Simulation summary

CsBeScSe3 (Cmcm)
functional: HSE06
computed minimum direct band gap: 2.59 eV
computed Eg (with SOC): 2.44 eV

BaPtSbO6 (P312)
functional: HSE06
computed minimum direct band gap: 1.12 eV

Ce2Ti2O5Se2 (I4/mmm)
functional: HSE06
computed minimum direct band gap: 0.34 eV

Mn2CrO4 (C2/c)
functional: r2SCAN+U
computed minimum direct band gap: 1.34 eV

Cs2SnI3Cl (Immm)
functional: HSE06
computed minimum direct band gap: 1.37 eV
computed Eg (with SOC): 1.25 eV
computed lowest direct energy gap with spin–orbit effects: 1.25 eV

C12H30Cl3CoN6 (R-3)
functional: HSE06
computed minimum direct band gap: 3.83 eV
computed Eg (with SOC): 3.80 eV

SrCoO3 (C2/c)
functional: HSE06
computed minimum direct band gap: 2.92 eV

Li2CaOsO6 (P21/c)
functional: HSE06
computed minimum direct band gap: 2.22 eV
computed Eg (with SOC): 1.91 eV
computed lowest direct energy gap with spin–orbit effects: 2.11 eV

Cr2F7 (Imma)
functional: HSE06
computed minimum direct band gap: 3.03 eV

RbK2VO4 (I-42m)
functional: r2SCAN
computed minimum direct band gap: 4.38 eV

Cu3Mn2O8 (P-1)
functional: HSE06
computed minimum direct band gap: 2.66 eV

γ-TeO2
functional: HSE06
computed minimum direct band gap: 4.46 eV
computed Eg (with SOC): 4.11 eV
computed lowest direct energy gap with spin–orbit effects: 4.33 eV
lab value: TeO2 (P41212): optical gap = 3.69 eV (from a Tauc plot for an indirect gap, at room temperature, by diffuse reflectance, on a powder); TeO2 (alpha-TeO2 (paratellurite), P41212): smallest direct gap = 3.79 eV (powder, diffuse reflectance spectroscopy)

TaRhCuGa (F-43m)
functional: HSE06
computed minimum direct band gap: 1.48 eV
computed Eg (with SOC): 0.34 eV
computed lowest direct energy gap with spin–orbit effects: 1.37 eV

CsRbAuH3 (P63/mmc)
functional: HSE06
computed minimum direct band gap: 3.34 eV
computed Eg (with SOC): 2.96 eV
computed lowest direct energy gap with spin–orbit effects: 3.27 eV

Na2MnRh2Se6 (C2/m)
functional: HSE06
computed minimum direct band gap: 0.81 eV

C10H24BrN2NaO5 (C2)
functional: HSE06
computed minimum direct band gap: 6.46 eV
computed Eg (with SOC): 6.33 eV